First-principles data

Compound & Symmetry & System & experiment & Theory & Average volume per atom [Å³ per atom] \\
\hline
Co1 Ge1 Ni1 Si1 & No. 11 & +2% (010) biaxial strain & - & revPBE & 13.1 \\
Ag1 Li2 Sb1 & No. 63 & +1.6% (001) biaxial strain & unstrained Ag1 Li2 Sb1 (F-43m): volume = 17.83 Å³/atom (diffraction) & DFT (PBE) & 21.2 \\
Ag2 Al3 Cu2 & No. 107 & - & - & r2SCAN meta-GGA & 14.5 \\
Al1 Au1 Br4 & No. 166 & - & - & PBE+D3(BJ) & 25.1 \\
hcp Nb & P63/mmc & - & Nb (Im-3m): volume = 17.98 Å³/atom (diffraction) & DFT (PBE) & 18.9 \\
Sc1 Si2 V1 & No. 51 & pressure: 2.5 GPa & - & MACE-MPA-0 (machine-learned potential) & 14.5 \\
bismuth oxytelluride & No. 139 & - & - & DFT-LDA & 19.4 \\
zinc-blende BP & F-43m & - & volume = 11.68 Å³/atom (diffraction) & SCAN & 11.6 \\
In6AlAs4Sb3 & R3m & +1% biaxial strain in the (0001) plane & - & DFT (PBE) & 32.1 \\
Co1 Ir1 & No. 166 & -1% (0001) biaxial strain & - & MACE-MPA-0 (machine-learned potential) & 12.8 \\
Ba2V2O7 & Cmcm & - & - & PBE+U & 13.5 \\
Cr1 Hf4 N5 & No. 87 & -1% (001) biaxial strain & - & MACE-MPA-0 (machine-learned potential) & 11.0 \\